Simulation summary

Compound  Symmetry  Case  Functional  Remark  Result  measured
Cu$_{4}$Pd$_{3}$Mn  R$\bar{3}$m  -  r²SCAN  -  maximum magnetic moment on an individual atom 4.08 μ_B; saturation magnetisation μ_0M_s 0.51 T; Fermi-level spin polarization magnitude 7 %; magnetic energy difference ΔE = E$_{other}$ − E$_{FM}$ (lowest-energy other order) 4 meV per magnetic atom  -
Ta$_{4}$Sr$_{3}$O$_{12}$  Im$\bar{3}$  -  r²SCAN  -  cell volume per atom 13.4 A^3/atom  -
perovskite VRbF$_{3}$  -  -  r2SCAN+U  -  cell volume per atom 14.7 A^3/atom  volume = 14.63 Å³/atom (diffraction)
Ag$_{2}$Ra$_{2}$O$_{5}$  Pna2$_{1}$  -  r2SCAN+U+rVV10  -  cell volume per atom 18.7 A^3/atom  -
SiSe  Fm-3m  -  r2SCAN+rVV10  -  calculated energy gap 0.00 eV  -
ZnSiSb$_{2}$  I$\bar{4}$2d  (1 1 6) facet  r2SCAN+rVV10  -  surface energy γ 0.76 J m⁻²  -
Pt$_{2}$Ba$_{5}$O$_{9}$  P321  (11$\bar{2}$1) facet  r²SCAN  may be polar  surface energy γ 0.99 J m⁻²  -
Ir$_{7}$Dy$_{3}$B$_{2}$  R$\bar{3}$m  (01$\bar{1}$5) facet  r²SCAN  -  vacuum work function 3.99 eV  -
CoFe  Fd$\bar{3}$m  (3 3 1) facet  r²SCAN  -  surface energy γ 2.68 J m⁻²  -
PdTc$_{3}$  P6$_{3}$/mmc  -  the RPA on formation and cohesion (on r2SCAN's orbitals)  -  RPA atomization energy per atom 6.22 eV per atom; RPA formation energy -0.125 eV per atom  -
SnF$_{3}$  Fm$\bar{3}$m  -  r²SCAN  -  calculated energy gap 3.38 eV  -
GaTi$_{6}$C$_{3}$  P2$_{1}$/m  -  r²SCAN  -  modulus of rigidity (G) 82 GPa; E 209 GPa  -